When the (10-11) surface of Sc2O3 [R-3c] (8.9 Å film) is calculated with WC, the ionization potential is 5.47 eV.

When the (010) surface of NaLiSb2Se4 [Cm] (14.3 Å film) is calculated with SCAN, the ionization potential is 4.92 eV.

When the (11-20) ordered Mg0.4Cd0.2Zn0.4S surface [R3m] (3.9 Å film) is calculated with HSEsol, the ionization potential is 6.83 eV.

We ran PBE+D3 on the (11-20) InGaBP3 surface [P3m1] (7.5 Å film) and found that its ionization potential is 5.12 eV.

When the (100) Cd2ZnS2Se surface [Imm2] (4.1 Å film) is calculated with DFT-PBEsol, the ionization potential is 5.89 eV.

When the (10-10) wurtzite zinc selenide surface (3.4 Å film) is calculated with PBE+D3(BJ), the ionization potential is 5.61 eV. When ZnSe (F-43m) is measured, the ionisation energy is 6.82 eV (vacuum-cleaved surface).

When a (10-10)-oriented surface of Na2ThF6 (sodium thorium fluoride) [P-62m] (5.2 Å film) is calculated with r2SCAN+D4, the ionization potential is 8.01 eV.

We ran DFT-r2SCAN on the (100) anti-Ruddlesden-Popper Ca4P2O surface (9.0 Å film) and found that its ionization potential is 3.02 eV.

We ran PW91 on the (010) ordered Ta0.5Nb0.5As0.5P0.5 surface [Imm2] (3.4 Å film) and found that its ionization potential is 4.92 eV.

We ran HSE06@PBE on the (110) hafnium silicate surface [F-43m] (8.7 Å film) and found that its ionization potential is 7.17 eV.

When the (100) zinc metasilicate surface [C2/m] (17.6 Å film) is calculated with HSE06@PBE, the ionization potential is 7.74 eV.

When the (10-10) silver chloride surface [P63mc] (14.5 Å film) is calculated with DFT-PBE, the ionization potential is 6.36 eV. Measurements on AgCl (Fm-3m) find an ionisation energy of 6 eV (photoemission threshold).

We ran vdW-DF-cx on the (100) t-hafnia surface (19.7 Å film) and found that its ionization potential is 5.73 eV.

We ran PBE+D4 on a (11-20)-oriented surface of NaAuTe (sodium gold telluride) [P63/mmc] (9.4 Å film) and found that its ionization potential is 5.10 eV.

When a (11-20)-oriented surface of RbYS2 (rubidium yttrium sulfide) [R-3m] (4.1 Å film) is calculated with DFT-r2SCAN, the ionization potential is 5.43 eV.

We ran rVV10 on the (11-20) NaGeN surface [P63mc] (9.3 Å film) and found that its ionization potential is 3.28 eV.

When a two-dimensional structure of indium monotelluride is calculated with PBE+D3, the ionization potential is 5.00 eV.

We ran DFT-HSE06 on a neutral Ga antisite on the In site in a sheet of ordered In0.5Ga0.5S (36-atom cell) (remark: doubtful) and found that its ionization potential is 6.66 eV.

We ran DFT-HSE06 on a two-dimensional structure of 4H-gallium selenide (1 layer) and found that its ionization potential is 6.34 eV. In the lab, GaSe (P-6m2) shows an ionisation energy of 5.4 eV (ultraviolet photoemission in ultrahigh vacuum).

We ran DFT-PBEsol on the (100) ordered Zr0.5Ti0.5O2 surface [C2/m] (10.3 Å film) and found that its ionization potential is 5.85 eV.

We ran DFT-PBEsol on the (100) surface of alpha-cristobalite GeO2 [P41212] (5.0 Å film) and found that its ionization potential is 8.43 eV.

When the (11-20) ordered Al0.5Ga0.5P surface [P3m1] (3.9 Å film) is calculated with DFT-PBE, the ionization potential is 5.87 eV.

When the (10-10) wurtzite cadmium sulphide surface (14.3 Å film) is calculated with PBE+D3(BJ), the ionization potential is 5.90 eV. Experiment gives CdS (P63mc) an ionisation energy of 7.21 eV.

When a two-dimensional structure of ordered In0.5Ga0.5Se [Pmn21] (1 layer) is calculated with PBE+D3(BJ), the ionization potential is 5.93 eV.